Compound & Space group & Case & Functional & Calculated bandgap energy [eV] & experimental value \\
\hline
SrAuAl & Pnma & on the lattice of CaAuAl & WC & 0.0 & - \\
HP1-SiS2 & P21/c, No. 14 & [010]–[100] shear strain: +1.2% & rev-vdW-DF2 & 2.9 & - \\
monoclinic NiAg5In4 & C2/m, No. 12 & (001) biaxial strain, ε = +2.4% & HSEsol & 0.0 & - \\
triclinic C30H12O4 & P-1, No. 2 & 4 GPa & HSE06+D3(BJ) & 1.6 & C30H12O4 (P-1): optical gap 2.2 eV (film, UV-vis absorption onset) \\
triclinic C4H5NO4S & P-1, No. 2 & (001) biaxial strain, ε = +4.5% & B3LYP & 5.4 & - \\
B2 RuAl & Pm-3m & +0.8% biaxial strain in the (110) plane & HSE06 & 0.0 & unstrained RuAl (Pm-3m): band gap 0 eV (metallic, no gap) \\
ScAg2GaS4 & C2 & C2 order & HSE06 & 2.7 & - \\
monoclinic RhGeS & P21/c, No. 14 & - & HSE06 & 0.2 & - \\
Zr2MnRh & P4/mmm & P4/mmm order with 67% unlike pairs & PBEsol & 0.0 & - \\
C5H3ClN2O2 & P1 & at 8 GPa & r²SCAN+D3(BJ) & 2.3 & - \\
monoclinic InAl3N3As & Cm, No. 8 & at the lattice parameters of InAl3N3P & HSE06 & 0.0 & - \\
InAl3P3Sb & Pmm2 & - & PBEsol0 & 2.1 & - \\
orthorhombic PbHgTe2 & Amm2, No. 38 & - & rev-vdW-DF2 & 0.0 & - \\
trigonal YCu2As2 & P-3m1, No. 164 & - & PBEsol+U+SOC & 0.0 & - \\
rhombohedral CdPbCl6 & R-3, No. 148 & - & HSE06 & 2.2 & - \\
orthorhombic Pb3SnSeTe2S & Pmm2, No. 25 & Pmm2-type order, 62% pairs of dissimilar atoms & HSE06 & 0.5 & - \\
orthorhombic Ga2GeO5 & Pnnm, No. 58 & - & HSE06 & 4.4 & - \\
trigonal Sc2CuIn3 & P3m1, No. 156 & - & N12 & 0.0 & - \\
rhombohedral N & R-3c, No. 167 & 1 GPa & RS-DDH & 13.1 & N2 (Pa-3): optical gap 8.5 eV (film, 6 K, VUV absorption) \\
orthorhombic NbRu4Al3 & Cmmm, No. 65 & (100)-plane biaxial strain: +1.6%, cell clamped out of plane & HSE06 & 0.0 & - \\
La4PdAg3 & Pmm2 & - & r²SCAN+SOC & 0.0 & - \\
LiZrPdAl & P4/nmm & - & rMS-RPBEl & 0.0 & - \\
tetragonal Zn4O3S & I-42m, No. 121 & +1.6% uniaxial deformation along [110], cell otherwise fixed & PBEsol & 0.7 & - \\
monoclinic C2H2N4O12 & P21/c, No. 14 & (010) biaxial strain, ε = +1.2% & HSE06+D3(BJ) & 6.0 & - \\